* Pd6Y2B (Fm-3m): DFT (PBEsol) formation energy -0.85 eV/atom
* Ba2RbI4Cl (I4/mcm): r²SCAN+rVV10 density 4.64 g/cm³, cohesive energy 3.68 eV/atom
* MoBeB (I41md): DFT (r2SCAN) volume 9.3 Å³/atom
* GaBaGeH (P3m1): hybrid DFT (HSE06) calculated least direct gap 0.87 eV
* LaNbO4 (I41/a), start: r²SCAN: G0W0 from r²SCAN least direct gap by G0W0 from r2SCAN 6.34 eV, excess of the least direct gap over the band gap by G0W0 from r2SCAN 0.00 eV; vs experiment: LaNbO4 (monoclinic fergusonite, C2/c): band gap 4.35 eV (powder, UV-vis diffuse reflectance)
* GaScO3 (C2/m), temperature: 300: Boltzmann equation in r²SCAN mean lattice thermal conductivity in r2SCAN at 300 K 22.0 W/(m K)
* Os2BeSi (Fm-3m): DFT (r2SCAN) root-mean-square Fermi velocity 8.43 10⁵ m/s
* PtNa2O2 (Immm): r²SCAN+rVV10 change of the mean refractive index with pressure 3.35 10⁻³ per GPa, largest stress-optic coefficient 11.38 per TPa, largest acousto-optic figure of merit for longitudinal sound 8.73 10⁻¹⁵ s³/kg, largest Brillouin figure n⁷p²/ρv 147 10⁻⁹ m² s/kg
* BaThPd2P2 (P63/mmc): DFT (r2SCAN) density 8.01 g/cm³, cohesive energy 5.12 eV/atom, states at Fermi level 0.08 per eV per atom
* HfZrO4 (P-1): DFT (r2SCAN) volume 11.7 Å³/atom
* Hg3SiF6 (C2/m): rev-vdW-DF2 formation energy -2.15 eV/atom
* Ni2YbP2 (I4/mmm): DFT (r2SCAN) phonon-limited resistivity at 300 K 11.0 μΩ cm